First-principles data

crystal & symmetry & system & observed & method & result \\
\hline
V2AlO4 & I41/amd, tetragonal & - & - & r2SCAN+U & formation energy -2.77 eV/atom \\
BiCsO2 & C2/c, monoclinic & - & - & r2SCAN+rVV10 with the gap of HSE06, with independent particles & film's extinction coefficient k at 193 nm 1.05; film's refractive index n at 193 nm 2.09 \\
Bi8SnSe & I4, tetragonal & - & - & r2SCAN+rVV10 & density 9.25 g/cm³; energy above competing phases 62 meV/atom; cohesive energy 2.69 eV/atom; states at Fermi level 0.04 per eV per atom \\
YSr3O4 & C2/m, monoclinic & - & - & r2SCAN+rVV10 & volume 15.9 Å³/atom \\
beta-InSe & P63/mmc & - & - & HSE06+D3 & net magnetic moment 0.00 μB/atom \\
Rb2NaSbSe2S2 & Fmm2 & - & - & r2SCAN & electronic permittivity 4.16 \\
B3O2F5 & P21, monoclinic & - & - & r2SCAN & density 2.30 g/cm³; energy above competing phases 4 meV/atom; cohesive energy 5.72 eV/atom \\
NiGeS & P213, cubic & - & - & r2SCAN+rVV10 & net magnetic moment 0.00 μB/atom \\
Ni3SiO6 & R3 & - & - & r2SCAN+U & lead of the lowest order, collinear or not, over parallel spins 0.0 meV per magnetic atom \\
ZrSnSi2Se6 & C2 & - & - & r2SCAN+rVV10 & shear modulus 15 GPa; Young's modulus 38 GPa \\
scandium bromide(11-20) surface & P63/mcm, hexagonal & - & - & r2SCAN+rVV10 & surface energy 0.11 J/m2 \\
forsterite (magnesium orthosilicate) & - & (100) surface & - & r2SCAN+rVV10 & ionization energy 5.82 eV \\
In4Te2S & Pnnm, orthorhombic & - & - & r2SCAN+rVV10 & formation energy -0.42 eV/atom \\
SrCa3Al2Si6 & P-3m1 & - & - & r2SCAN & formation energy -0.39 eV/atom \\
Sn2Ti5Cu7Na14O28 & C2/m, monoclinic & - & - & derived from displacements and Berry phases for the dielectric response (r2SCAN+U) & lowest polar vibration 134 cm⁻¹ \\
Bi2CaO6 & P-31m, trigonal & - & - & AMSET without the carriers' screening of phonons (r2SCAN's bands fitted to HSE06's, with spin-orbit coupling) & share of polar phonons in the pure crystal's scattering of electrons at 900 K 98 %; ratio of the best axis's peak power factor with electrons at 900 K by AMSET to the worst axis's at that doping 1.5; peak power factor with electrons at 900 K by AMSET along the best axis 2.7 μW/(cm K²); conductivity with 10¹⁹ electrons per cm³ at 900 K by AMSET 14 S/cm; mobility with 10¹⁹ electrons per cm³ at 900 K by AMSET 9 cm²/(V s) \\
Nb3PoBr3Cl4 & P3m1 & - & - & r2SCAN+rVV10 & calculated least direct gap 0.77 eV \\
silver chromium disulfide & R3m, rhombohedral & - & ordered moment 2.66 μB (for Cr, 1.5 K, neutron powder diffraction) & r2SCAN & largest atomic moment 2.76 μB; magnetisation 0.00 T; lead of parallel spins over the best other order -3 meV per magnetic atom \\
ScCuS2 & P3m1, trigonal & temperature: 300 & - & Boltzmann equation in PET-MAD, on a structure that the potential relaxed and DFT didn't & share of the lattice thermal conductivity that is tunnelling between modes at 300 K by the Boltzmann equation in a learned potential 3.24 %; share of the heat-carrying phonons' scattering that is by four-phonon collisions at 300 K by the Boltzmann equation in a learned potential 11.1 %; free path beyond which half of the heat is carried at 300 K by the Boltzmann equation in a learned potential 46.4 nm; lattice thermal conductivity along a at 300 K by the Boltzmann equation in a learned potential 4.77 W/(m K); lattice thermal conductivity along b at 300 K by the Boltzmann equation in a learned potential 4.77 W/(m K); lattice thermal conductivity along c at 300 K by the Boltzmann equation in a learned potential 3.69 W/(m K) \\
TlAg2Ga3Al4S12 & P21 & temperature: 300 & - & Boltzmann equation in PET-MAD, on a structure that the potential relaxed and DFT didn't & mean lattice thermal conductivity at 300 K by the Boltzmann equation in a learned potential 0.45 W/(m K); lattice thermal conductivity in its best direction at 300 K by the Boltzmann equation in a learned potential 0.53 W/(m K); lattice thermal conductivity in its worst direction at 300 K by the Boltzmann equation in a learned potential 0.36 W/(m K); ratio of the best direction's lattice thermal conductivity to the worst's at 300 K by the Boltzmann equation in a learned potential 1.49; mean lattice thermal conductivity with one isotope of each element at 300 K by the Boltzmann equation in a learned potential 0.45 W/(m K); mean width of the phonons, as a share of their frequency, at 300 K by the Boltzmann equation in a learned potential 3.20 % \\
Ta2V3Ge & P63/mmc & - & - & r2SCAN, harmonic & lowest optical phonon at Γ (negative if imaginary) by r2SCAN 81 cm⁻¹; highest phonon at Γ without the LO shift by r2SCAN 369 cm⁻¹; lowest phonon among the waves that double the cell (negative if imaginary) by r2SCAN 51 cm⁻¹; most imaginary phonon (negative, or 0 if there is none) by r2SCAN 0 cm⁻¹; top of the phonon spectrum by r2SCAN 369 cm⁻¹; mean phonon frequency by r2SCAN 184 cm⁻¹ \\
Be13Zn4S16 & C2, monoclinic & - & - & r2SCAN & volume 15.6 Å³/atom \\
Sn3Li8Na4Sb & R3m, rhombohedral & - & - & r2SCAN & bulk modulus 26 GPa \\
Si8BC8P & P3m1, trigonal & - & - & r2SCAN+rVV10 & volume 10.5 Å³/atom \\